Compound	Symmetry	Case	Functional	Remark	Result	measured
K4Si23	Pm-3n	-	PBE+D3	-	unit-cell edge length a 10.232 Å	a = 10.3 Å (diffraction)
NaCl-type PrAs	-	structure relaxed with r2SCAN+rVV10	LAK	4f levels left out	computed band gap 0.00 eV	-
Cs5P5Se12	P-4	-	SCAN	-	volume per atom 34.4 Å³/atom	volume 33.46 Å³/atom (292 K, diffraction)
BaSO4	Pnma	-	r2SCAN meta-GGA	-	formation energy -2.45 eV atom⁻¹	formation enthalpy -1473.2 kJ/mol (298 K)
Ba6SbB3S12	P2_1/c, No. 14	structure relaxed with r2SCAN+rVV10	B3LYP	it relaxed far from the starting structure	computed min. direct gap 3.86 eV	-
Ho-211 (BaHo2CuO5)	-	-	HSEsol	4f levels left out	computed band gap 3.69 eV	-
rock-salt KCl	Fm-3m	-	r2SCAN0	-	zone-center TO phonon frequency 144 1/cm	zone-centre TO phonon 141 cm⁻¹ (NaCl structure, 300 K, inelastic neutron scattering)
Lu5Si3	P6_3/mcm, No. 193	-	MS2	-	formation energy -0.68 eV atom⁻¹	-
Na2In2GeSe6	Cc	-	HSEsol	-	computed band gap 2.41 eV	band gap 2.47 eV (monoclinic)
alpha-SnSe	Pnma	-	rev-vdW-DF2	-	formation energy -0.47 eV atom⁻¹	formation enthalpy -21.7 kcal/mol (298 K, hot-zone calorimetry)
ScRh3	Pm-3m, No. 221	-	revPBE+D3	-	volume per atom 14.4 Å³/atom	volume 14.81 Å³/atom (diffraction)
cubic Sc2O3	Ia-3	on the r2SCAN structure	QSGW	-	computed min. direct gap 7.90 eV	band gap 5.7 eV
rock-salt RbCl	Fm-3m, No. 225	-	BEEF-vdW	-	C33 32.6 GPa; C44 5.0 GPa; C66 5.0 GPa	C44 4.7 GPa (single crystal, 300 K)
Na2Te	Fm-3m	on the r2SCAN+rVV10 structure	QSGW with the vertex	-	computed band gap 4.18 eV	-
rock-salt YbS	-	-	revPBE	-	volume per atom 22.5 Å³/atom	volume 22.87 Å³/atom (diffraction)
K3Mo10O30	C2/m	-	RPBE	-	unit-cell edge length a 20.208 Å; cell length b 7.597 Å; c 10.716 Å; interaxial angle β 122.37 deg	-